r2SCAN run on CsRbNa2Zr2O6 in Amm2 finished: average high-frequency dielectric constant = 3.104, n_avg (long-wavelength limit, mean over directions) = 1.762
r2SCAN+D3(BJ) run on Ca2ZnPAs in Cmc21 finished: average high-frequency dielectric constant = 8.803, n_avg (long-wavelength limit, mean over directions) = 2.967
PBEsol run on NaAgIn2S4 in I-4 (remark: doubtful) finished: average high-frequency dielectric constant = 6.166, n_avg (long-wavelength limit, mean over directions) = 2.483
r2SCAN run on Cs2SnCl3I in I4mm (remark: doubtful: two programs disagree under PBEsol) finished: average high-frequency dielectric constant = 3.602, n_avg (long-wavelength limit, mean over directions) = 1.898
PBEsol run on Li2TlI3 in P-4m2, at 4 GPa finished: average high-frequency dielectric constant = 5.051, n_avg (long-wavelength limit, mean over directions) = 2.247, birefringence (ne − no) = -0.109
PBEsol run on KNaSnPbBr6 in R3 finished: average high-frequency dielectric constant = 4.566, n_avg (long-wavelength limit, mean over directions) = 2.137
r2SCAN run on KClF6 in R-3 finished: average high-frequency dielectric constant = 2.475, n_avg (long-wavelength limit, mean over directions) = 1.573, birefringence (ne − no) = 0.034
r2SCAN run on InGa3P4 in Pmm2 finished: average high-frequency dielectric constant = 9.519, n_avg (long-wavelength limit, mean over directions) = 3.085
PBEsol run on TlAsF6 in R-3, (11-20)-plane biaxial strain: +3% finished: average high-frequency dielectric constant = 2.367, n_avg (long-wavelength limit, mean over directions) = 1.538
PBEsol run on K2OsO2Br3Cl in Fmm2 finished: average high-frequency dielectric constant = 3.371, n_avg (long-wavelength limit, mean over directions) = 1.836
r2SCAN run on CsK2Ag3C6 in C2/m finished: average high-frequency dielectric constant = 3.196, n_avg (long-wavelength limit, mean over directions) = 1.788
r2SCAN run on MgTlInCl4 in Cm finished: average high-frequency dielectric constant = 3.846, n_avg (long-wavelength limit, mean over directions) = 1.961
r2SCAN run on LuZnPO in R-3m, constrained to the LaZnPO lattice (remark: doubtful) finished: average high-frequency dielectric constant = 7.930, n_avg (long-wavelength limit, mean over directions) = 2.816
r2SCAN run on SrNbNO2 in P4mm finished: average high-frequency dielectric constant = 4.947, n_avg (long-wavelength limit, mean over directions) = 2.224, birefringence (ne − no) = 0.070
PBEsol run on Mg3Cd3Se2Te4 in P3m1 (remark: doubtful) finished: average high-frequency dielectric constant = 6.782, n_avg (long-wavelength limit, mean over directions) = 2.604
PBEsol run on Be2CdZn3Te6 in P3m1, +3% [1-100]/[11-20] shear strain (remark: doubtful) finished: average high-frequency dielectric constant = 8.524, n_avg (long-wavelength limit, mean over directions) = 2.920
r2SCAN+D3(BJ)-ATM run on In3AlP4 in I-42m finished: average high-frequency dielectric constant = 8.931, n_avg (long-wavelength limit, mean over directions) = 2.989
PBEsol run on Rb2KTcO4 in I-4, at 2.5 GPa (remark: doubtful) finished: average high-frequency dielectric constant = 3.535, n_avg (long-wavelength limit, mean over directions) = 1.880
r2SCAN run on Rb2AcYTeS3 in Pm finished: average high-frequency dielectric constant = 4.574, n_avg (long-wavelength limit, mean over directions) = 2.139
PBEsol run on La2LuAlO6 in R-3 finished: average high-frequency dielectric constant = 4.852, n_avg (long-wavelength limit, mean over directions) = 2.203, birefringence (ne − no) = -0.098
r2SCAN run on zinc-blende MgSe in F-43m, -1.2% biaxial strain in the (111) plane finished: average high-frequency dielectric constant = 4.246, n_avg (long-wavelength limit, mean over directions) = 2.061, birefringence (ne − no) = 0.005; vs expt.: unstrained MgSe (phase not stated): refractive index = 2.42 (at 589 nm); unstrained MgSe (rock-salt, Fm-3m): electronic permittivity = 5.95
r2SCAN+D4 run on Zn3InAlSe3S3 in P1 finished: average high-frequency dielectric constant = 5.670, n_avg (long-wavelength limit, mean over directions) = 2.381
PBEsol run on Sr3AsSb in Pmmn (remark: doubtful) finished: average high-frequency dielectric constant = 9.440, n_avg (long-wavelength limit, mean over directions) = 3.072
r2SCAN+D3(BJ) run on CdZn5S4Se2 in P3m1 finished: average high-frequency dielectric constant = 5.765, n_avg (long-wavelength limit, mean over directions) = 2.401
r2SCAN+D3(BJ) run on Ag3Al2GaO6 in C2/m finished: average high-frequency dielectric constant = 5.402, n_avg (long-wavelength limit, mean over directions) = 2.324
PBEsol run on AcSCl in F-43m finished: average high-frequency dielectric constant = 4.873, n_avg (long-wavelength limit, mean over directions) = 2.208, birefringence (ne − no) = 0.000
EV93 run on CaLa2TiO6 in R3, on the lattice of CaLa2HfO6 finished: average high-frequency dielectric constant = 4.694, n_avg (long-wavelength limit, mean over directions) = 2.167, birefringence (ne − no) = -0.077
r2SCAN+D3(BJ) run on TiGeN2O in Cc finished: average high-frequency dielectric constant = 4.584, n_avg (long-wavelength limit, mean over directions) = 2.141
PBEsol run on Ra3Sr2CaSe3Te3 in Cm finished: average high-frequency dielectric constant = 5.987, n_avg (long-wavelength limit, mean over directions) = 2.447
PBEsol run on Rb2ZrClI5 in I4mm finished: average high-frequency dielectric constant = 4.454, n_avg (long-wavelength limit, mean over directions) = 2.110
r2SCAN+D3(BJ)-ATM run on BaSrCaF6 in Imm2 finished: average high-frequency dielectric constant = 2.231, n_avg (long-wavelength limit, mean over directions) = 1.494; vs expt.: BaSrCaF6 (alloy, Fm-3m): refractive index = 1.4458 (at 1539 nm, prism critical-angle refractometry)
PBEsol run on BaZrS3 in R-3c (remark: doubtful) finished: average high-frequency dielectric constant = 10.44, n_avg (long-wavelength limit, mean over directions) = 3.231